Calculated properties

DFT (PBEsol) run on ordered ZnS0.5Te0.5 (R3m, rhombohedral), strained +5.4% in shear between [0001] and [1-100] finished: calculated minimum direct energy gap = 0.271 eV
HSE06 hybrid DFT run on CrCuTe4 (P2/m, monoclinic), under biaxial strain of +3% in the (100) plane finished: cell volume per atom = 28.2 Å3/atom
r2SCAN meta-GGA run on GaAl4P2As3 (I-4m2), +1.5% uniaxial strain along [110], other dimensions held (remark: without LO-TO splitting) finished: ω_max(Γ) = 432 cm-1
N12 run on GaRhF6 (R-3, rhombohedral) finished: electron effective mass = 2.97 m_0
TM run on Be3CdSeTe3 (R3m, rhombohedral) finished: formation energy = -0.33 eV atom⁻¹
r2SCAN meta-GGA run on ordered Cd0.5Mg0.5S0.5Te0.5 (Pmm2, orthorhombic), -2.25% equibiaxial strain in (100), other strain components zero finished: lowest zone-center optical phonon frequency (negative if imaginary) = 51.34 cm-1, ⟨ε_∞⟩ = 5.447, long-wavelength index of refraction (isotropic average) = 2.334
DFT-LDA run on Ta2Nb2CN (P3m1) finished: cell volume per atom = 13.3 Å3/atom
r2SCAN meta-GGA run on Cu4Si (Im-3m, cubic) finished: cell volume per atom = 14.8 Å3/atom
optB88-vdW run on ScTaMo4 (F-43m, cubic) finished: density of states N(E) averaged over approximately E_F ± 0.2 eV = 0.525 states/eV per atom
DFT-LDA run on Sc4Sb3S (Cmmm) finished: cell volume per atom = 21.9 Å3/atom
DFT (PBEsol) run on Pb3S2Se (P-3m1) (remark: without LO-TO splitting) finished: ω_max(Γ) = 228 cm-1
HSE06 hybrid DFT run on ordered Hg0.25Zn0.75Se0.5Te0.5 (R3m, rhombohedral), uniaxial [1-100] strain of -1% finished: cell volume per atom = 27.4 Å3/atom
DFT-LDA run on calcium stannate (R-3, rhombohedral), under biaxial strain of +2% in the (0001) plane finished: cell volume per atom = 13.4 Å3/atom; vs observed: unstrained CaSnO3 (R-3): volume 13.29 Å³/atom (diffraction)
Stillinger-Weber (force field) run on CdHg5S4Te2 (P3m1, trigonal), uniaxial [11-20] strain of +1% finished: cell volume per atom = 27.6 Å3/atom
DFT (PBEsol) run on Pb5Se7 (C2/m) finished: Θ_D (elastic) = 120.4 K
r2SCAN+SOC run on L12 TiCo3, under biaxial strain of -3.6% in the (111) plane (remark: doubtful) finished: density of states N(E) averaged over approximately E_F ± 0.2 eV = 0.811 states/eV per atom, highest spin magnetic moment among all atomic sites = 1.211 Bohr magnetons, maximum absolute site-resolved orbital moment m_orb = 0.048 Bohr magnetons
r2SCAN+rVV10 run on Nb2Ni2GeSi (P4mm) finished: density of states N(E) averaged over approximately E_F ± 0.2 eV = 0.789 states/eV per atom
HSE06 hybrid DFT run on SrCaPt2Ga (Imm2) finished: Θ_D (elastic) = 237.4 K
r2SCAN meta-GGA run on EuNiZnAl2 (I4mm, tetragonal) finished: C13 = 63.68 GPa, C33 = 111.6 GPa, C44 = 49.58 GPa, highest spin magnetic moment among all atomic sites = 6.753 Bohr magnetons, Poisson's ratio (Hill) = 0.297, speed of sound (longitudinal, polycrystalline) = 4.603 km s⁻¹
MACE-MPA-0 (machine-learned potential) run on iron(II) oxide (Cmc21, orthorhombic), with the lattice vectors of CoO (remark: doubtful) finished: highest Gamma-point phonon wavenumber of the calculated cell = 436.0 cm-1
BLYP run on Ca3CuAg2 (P4/mmm, tetragonal) finished: cell volume per atom = 25.4 Å3/atom
DFT (PBEsol) run on Sr4AsSbBr2 (P2/m) (remark: doubtful) finished: ⟨ε_∞⟩ = 6.508, long-wavelength index of refraction (isotropic average) = 2.551
HSE06 hybrid DFT run on ZnSe (R3m), -2% biaxial strain in the (0001) plane finished: lowest zone-center optical phonon frequency (negative if imaginary) = 43.66 cm-1
WC run on CaLa2Mg (P4/mmm, tetragonal) finished: density of states N(E) averaged over approximately E_F ± 0.2 eV = 1.025 states/eV per atom, mean magnitude of the group velocity on the Fermi surface = 2.679 10⁵ m/s